Computed values

compound; space group; theory; result; experimental value
CoMnGe; P3m1, trigonal; DFT (r2SCAN); "largest spin moment within a sphere 3.54 μB; best other order less best altermagnet -59 meV per magnetic atom"; CoMnGe (hexagonal Ni2In-type, P63/mmc): ordered moment = 2.4 μB (for Mn, NMR)
MoAuAl2; P4/mmm; DFT (r2SCAN); largest spin moment within a sphere 0.63 μB; -
RhCa2O4; Cmmm, orthorhombic; DFT (r2SCAN); largest spin moment within a sphere 0.52 μB; -
SnFeRh2; Fm-3m, cubic; DFT (r2SCAN); largest spin moment within a sphere 3.37 μB; -
CoCe8S17; C2/m, monoclinic; DFT (r2SCAN); largest spin moment within a sphere 0.57 μB; -
Cu5U; F-43m, cubic; DFT (r2SCAN); largest spin moment within a sphere 2.19 μB; ordered moment = 0.9 μB (for U, 4.2 K, neutron powder diffraction)
Ba4InIr3O12; C2/m; DFT (r2SCAN); largest spin moment within a sphere 0.47 μB; -
Cm(CN2)F; Cmcm, orthorhombic; DFT (r2SCAN); largest spin moment within a sphere 6.54 μB; -